r2SCAN run on SnCd2GeAs4 in C2, monoclinic finished: volume = 27 Å³/atom
r2SCAN run on CoLaGe3 in I4mm, tetragonal finished: volume = 19 Å³/atom; vs lab value: volume 18.67 Å³/atom (diffraction)
r2SCAN run on Bi3La6PSe2 in C2/m, monoclinic finished: density of states within about 0.4 eV of the Fermi level = 0.381 states/eV per atom, shear modulus (Hill average) = 34.35 GPa, Young's modulus (Hill average) = 86.64 GPa, Poisson's ratio (Hill average) = 0.261, longitudinal speed of sound in a polycrystal = 3.887 km/s, transverse speed of sound in a polycrystal = 2.209 km/s
PBEsol run on Ni7Pd2Fe2Mn in Pmm2, orthorhombic, biaxial ε_∥ = +3%, (001) plane finished: volume = 12 Å³/atom
r2SCAN run on Co2ScC in P6_222, hexagonal, uniaxial strain ∥ [1-100]: -1.2% finished: density of states within about 0.4 eV of the Fermi level = 0.816 states/eV per atom, energy relative to the unstrained cell = 1.176 meV/atom, uniaxial stress, positive in tension = -2.904 GPa
evGW0@PBEsol run on LaSiO in R-3m, rhombohedral finished: calculated band gap = 0.8 eV
HSE06+D3 run on ZrAs2O6F2 in P-3m1, trigonal, under uniaxial strain of +2.4% in the [0001] direction, other dimensions fixed finished: calculated smallest direct gap = 5.882 eV, energy relative to the unstrained cell = -0.142 meV/atom, uniaxial stress, positive in tension = 0.346 GPa
LDA run on R-13 (CClF3) in Cmc2_1, orthorhombic, at 3 GPa finished: volume = 12 Å³/atom
HSE06 run on Rb2CuAuCl2Br4 in I4/mmm finished: volume = 32 Å³/atom
non-SCC DFTB+LJ (tight binding) run on C16H15 in P-1, triclinic, at 2 GPa finished: calculated band gap = 0.7 eV
MACE-MPA-0 (machine-learned potential) run on Ba2CaScTi2O9 in P-3m1 finished: energy of formation = -3.1 eV/atom
HISS+SOC run on Ge2SSe in R3m, rhombohedral finished: calculated band gap = 0.7 eV; vs lab value: Ge2SSe (alloy, Pnma): band gap 1.28 eV (optical absorption)
r2SCAN run on Al3W in I4/mmm, tetragonal finished: density of states within about 0.2 eV of the Fermi level = 0.625 states/eV per atom, mean Fermi velocity = 4.168 10⁵ m/s
PET-OMat-S (machine-learned potential) run on Ga5CoU in P4/mmm, tetragonal (remark: without LO-TO splitting) finished: top optical phonon = 246 cm-1
HSE06 run on silicon dioxide (SiO2) in Ama2, orthorhombic finished: lattice constant a = 8.370 Å, lattice constant b = 8.864 Å, lattice constant c = 5.053 Å, density = 2.129 g/cm³, mean distance to the nearest neighbour = 1.608 Å, shortest distance from O to its first shell of neighbours = 1.608 Å; vs lab value: SiO2 (amorphous, fused quartz fiber): density 2.2 g/cm³
AM05 run on ZnAuAgPd2 in Cmcm, orthorhombic finished: density of states within about 0.2 eV of the Fermi level = 0.286 states/eV per atom